{"compound": "Ag3 P1 S4", "space_group": "No. 31", "system": "+1% biaxial strain in the (100) plane", "method": "r2SCAN meta-GGA", "volume [Å³/atom]": 21.7, "measured": "unstrained Ag3 P1 S4 (Pmn21): volume 21.32 Å³/atom (diffraction)"}
{"compound": "Ge1 I2 Se1 Sr4", "space_group": "No. 10", "method": "PBE0", "volume [Å³/atom]": 36.9}
{"compound": "Cu2 Ge1 O4", "space_group": "No. 70", "system": "+2% biaxial strain in the (110) plane", "method": "HSE06 hybrid DFT", "volume [Å³/atom]": 11.2}
{"compound": "Al2 As4 B1 Ga1", "space_group": "No. 25", "method": "GFN1-xTB (tight binding)", "volume [Å³/atom]": 19.8}
{"compound": "Al2 La1 Pt2 Sc1", "space_group": "No. 164", "method": "mBEEF", "volume [Å³/atom]": 20.0}
{"compound": "Hf2 Si1", "space_group": "No. 140", "method": "mBEEF", "volume [Å³/atom]": 18.1}
{"compound": "BiSeO", "space_group": "I4/mmm", "system": "at 4 GPa", "method": "r2SCAN meta-GGA", "volume [Å³/atom]": 19.7}
{"compound": "ZrSi2-type HfGe2", "system": "-1% uniaxial strain along [001]", "method": "MACE-MPA-0 (machine-learned potential)", "volume [Å³/atom]": 17.8, "measured": "unstrained HfGe2 (Cmcm): volume 18.03 Å³/atom (diffraction)"}
{"compound": "wurtzite-stannite Cu2CdSiS4", "system": "at 10 GPa", "method": "AM05", "volume [Å³/atom]": 17.2, "measured": "Cu2CdSiS4 (Pmn21) at ambient pressure: volume 19.24 Å³/atom (diffraction)"}
{"compound": "S3 Y2", "space_group": "No. 164", "method": "PET-OMAD-S+D3(BJ) (machine-learned potential)", "volume [Å³/atom]": 23.0, "measured": "S3 Y2 (P21/m): volume 23.57 Å³/atom (293 K, diffraction)"}
{"compound": "Ba2 Bi3", "space_group": "No. 12", "method": "r2SCAN meta-GGA", "volume [Å³/atom]": 39.4, "measured": "Ba2 Bi3 (Immm): volume 38.43 Å³/atom (293 K, diffraction)"}
{"compound": "Co3 Si1", "space_group": "No. 225", "method": "PET-OMat-S (machine-learned potential)", "volume [Å³/atom]": 10.8}